DFT results

1. Y2Ni2Al (011) surface in Immm, no spin: r²SCAN surface energy 1.33 J/m²
2. YAg8 (301) surface in I4/mmm: r²SCAN surface energy 0.87 J/m²
3. B2 CuBe: r²SCAN shear modulus 81 GPa, Young's modulus 206 GPa
4. CaSnSe2 in R-3m: r²SCAN+rVV10 net magnetic moment 0.00 μB per atom
5. HfTe3 in P21/m: r²SCAN+rVV10 bulk modulus 36 GPa [measured: bulk modulus = 45.3 GPa (295 K, high-pressure synchrotron powder diffraction)]
6. Pr15SbI16O80 in C2: r²SCAN density 5.54 g/cm³, energy above competing phases 84 meV/atom
7. NbFeSi2 in Pbam, dilute Au solute: r²SCAN heat of solution of Au 1.09 eV, heat of solution of Au at saturation 1.09 eV, change of volume by one atom of Au 7.8 Å³
8. ZnBeSe2 in I-42d: r²SCAN+rVV10 density 4.93 g/cm³, energy above competing phases 9 meV/atom, cohesive energy 3.62 eV/atom
9. HfVO4 in P2/c: HSE theoretical band gap 2.77 eV
10. Cs2HgTe in Fm-3m, neutral tellurium monovacancy (VTe): r²SCANh change of the net moment by a vacancy 0.00 μB
11. NaSn2Se3 in C2/m: r²SCAN+rVV10 volume 25.2 Å³ per atom
12. Mo2OsB2 in P4/mbm: r²SCAN density 12.08 g/cm³, energy above competing phases 156 meV/atom, cohesive energy 6.62 eV/atom, states at Fermi level 0.46 per eV per atom
13. 1T-hafnium disulfide (0001) surface in P-3m1: band alignment in G0W0 (on r²SCAN's bands) ionisation energy by G0W0 at the most stable face 7.20 eV, electron affinity by G0W0 5.07 eV
14. La8V7MoO32 (-111) surface in P1: r²SCAN surface energy 0.55 J/m²
15. Ag8Cd3HfGe4Te12Se4 in Cm: r²SCAN+rVV10 density 6.00 g/cm³, energy above competing phases 112 meV/atom, cohesive energy 3.10 eV/atom, states at Fermi level 0.21 per eV per atom
16. SrCaCrNbO6 (111) surface in Pc: r²SCAN surface energy 1.48 J/m²